Calculated properties

When trigonal GePb (#156) is calculated with GGA-PBEsol, the average volume per atom is 26.4 Å^3/atom.
We ran GGA-PBE on rhombohedral CSi (#160) (+2% biaxial strain in the (111) plane) and found that its theoretical maximum gap around the Fermi energy is 1.258 eV and its theoretical energy gap between occupied and unoccupied states is 1.258 eV. In the lab, unstrained CSi (6H, P63mc) shows a band gap of 3.0 eV (UV-Vis-NIR transmission).
We ran GGA-PBE on the hexagonal ClH$_2$Sc (11-20) surface (#191) (3.6 Å thick film) and found that its E$_{vac}$ − E$_{VBM}$ is 6.53 eV.
When P substituting for Se in PdTeSe (P3m1) (1 in 9) is calculated with PET-OMat-S (machine-learned potential), the substitutional energy is 0.66 eV.
When MnFeCoSi (F-43m) is calculated with LDA (remark: doubtful), the electronic DOS in a window of about ±0.4 eV centered on the Fermi energy is 1.002 states/eV per atom.
When a neutral vacancy on the molybdenum sublattice (V$_{Mo}$) (site 4 of 4) in monoclinic Mo$_4$SSe$_7$ (#8) (24-atom cell, chemical potentials of the pure elements) is calculated with r²SCAN (remark: doubtful: it includes the strain energy of another functional's geometry), the formation enthalpy is 5.14 eV.
We ran GGA-PBEsol on a substitutional iron impurity at the cobalt site (Fe$_{Co}$) in hexagonal CoTe (#194) (6.25% Fe doping) (remark: doubtful) and found that its a-axis lattice constant is 3.847 angstrom, its c is 5.209 angstrom, its average distance from the dopant site to its 8 nearest neighbors is 2.580 angstrom and its atomic volume change ΔΩ/Ω$_0$ is -0.095 %.
When the GaP (110) surface (13.6 Å thick film) is calculated with revPBE, the E$_{vac}$ − E$_{VBM}$ is 5.29 eV. When it is measured, the ionisation energy is 5.98 eV (single crystal, (110) face, 1x1 surface).
We ran PET-OMAD-S (machine-learned potential) on the zinc blende MgSe (110) surface (#216) (4.2 Å thick film) and found that its surface energy is 0.42 J/m².
We ran GGA-PBE on the rhombohedral Li$_2$NbO$_6$Ta (11-20) surface (#148) (10.4 Å thick film) (remark: doubtful: the cells may differ in a second way, such as a distortion that only some of them made, so their differences needn't come from the stated change) and found that its theoretical E$_g$ is 3.23 eV.
When a neutral vacancy on the antimony sublattice (V$_{Sb}$) (site 2 of 2) in trigonal AsIn$_3$Sb$_2$ (#156) (supercell size: 24 atoms) is calculated with GGA-PBEsol (remark: doubtful), the electronic DOS in a window of about ±0.4 eV centered on the Fermi energy is 0.180 states/eV per atom.
When monoclinic Al$_5$AuCu$_4$ (#8) is calculated with r²SCAN, the average volume per atom is 14.4 Å^3/atom.
We ran r2SCAN+rVV10 on orthorhombic MoO$_6$W (#31) and found that its reciprocal of the direction-averaged inverse hole effective mass is 1.732 m0.
When the (110) surface of zircon-type ScPO4 (I41/amd) (7.1 Å film) is calculated with GGA-PBE, the surface energy is 0.76 J/m².
We ran PBE+D3(BJ) on a nanosheet of beta-GaSe (#194) (3 layers thick) and found that its avg. NN distance r$_{NN}$ is 2.468 angstrom, its geometric thickness (center to center of the outermost atoms) is 20.81 angstrom and its average interlayer spacing is 7.988 angstrom.
When a nanosheet of rhombohedral Ga$_2$SeTe (#160) (1 layer thick) is calculated with revPBE+D3(BJ) (remark: doubtful), the E$_{vac}$ − E$_{CBM}$ is 3.66 eV.
We ran GGA-PBE on the chalcopyrite CuInTe$_2$ (110) surface (8.9 Å thick film) and found that its avg. NN distance r$_{NN}$ is 2.621 angstrom, its slab thickness between the outermost nuclei is 7.099 angstrom and its minimum nearest-neighbour distance is 2.517 angstrom.
We ran GGA-PBEsol on a neutral aluminum antisite on the arsenic site (Al$_{As}$) (site 4 of 4) in tetragonal Al$_5$As$_7$In$_2$ (#119) (28-atom cell, chemical potentials of the pure elements) and found that its formation enthalpy is 3.53 eV.
When a (11-20)-oriented film of F$_4$NaY (~8 Å thick ({110} of the parent cubic lattice), outermost Y replaced by Sc) is calculated with LDA, the avg. NN distance r$_{NN}$ is 2.075 angstrom, the geometric thickness (center to center of the outermost atoms) is 5.845 angstrom and the distance from a substituted site to the nearest host atom in the film is 1.934 angstrom.
We ran GGA-PBEsol on a substitutional bromine impurity at the selenium site (Br$_{Se}$) (6-fold site) in a sheet of As$_2$Bi$_2$Sb$_2$Se$_2$Te$_7$ (1 out of 4) and found that its theoretical maximum gap around the Fermi energy is 0.250 eV and its theoretical energy gap between occupied and unoccupied states is 0.000 eV.
We ran PBE+D3(BJ) on the (11-20) surface of wurtzite GaSb (P63mc) (4.3 Å film) (remark: doubtful: it includes the strain energy of another functional's geometry) and found that its surface energy is 0.57 J/m².
We ran revTPSS on O substituting for N in Na2NBr (P-6m2) (1 in 8) (remark: doubtful: it includes the strain energy of another functional's geometry) and found that its substitutional energy is -2.00 eV.
We ran GGA-PBEsol on a neutral arsenic antisite on the indium site (As$_{In}$) (next to 2 As and 2 Sb) in monoclinic AlAs$_3$GaIn$_2$Sb (#6) (32-atom cell, chemical potentials of the pure elements) (remark: doubtful: it includes the strain energy of another functional's geometry) and found that its formation enthalpy is 1.22 eV.
When the tetragonal In (001) surface (#139) (11.3 Å thick film) is calculated with LDA, the WF is 4.24 eV. In experiments on In (I4/mmm), the work function is 4.09 eV (polycrystal, photoelectric effect).